First-principles data

- TaNbP2 (space group Imm2): rSCAN (remark: doubtful: it includes the strain energy of another functional's geometry) energy of formation -1.08 eV per atom
- Ta3Sn (space group Pm-3m): DFT (r2SCAN) calculated band gap 0.00 eV [measured: Ta3Sn (A15, Pm-3n): band gap 0 eV (a metal, no gap)]
- CdMnTe2 (space group Cm), -1.5% biaxial strain in the (001) plane: DFT-PBEsol largest spin moment on one atom 4.091 μB, energy relative to the unstrained cell 2.941 meV/atom, mean in-plane stress, positive in tension -0.982 GPa
- TiO2 (space group P3221): PW91 volume 20.0 Å³ per atom [measured: TiO2 (P42/mnm): volume 10.41 Å³/atom (diffraction)]